Calculated properties

At the PBEsol level, GaInO$_3$ II (+0.8% uniaxial strain along [0001]) shows a volume per atom of 11.6 Å³/atom. In experiments on unstrained GaInO3 (P63/mmc), the volume is 11.42 Å³/atom (diffraction).

At the HSE06 level, half-Heusler FeNbSb (at 6 GPa) shows a calculated smallest direct gap of 2.090 eV.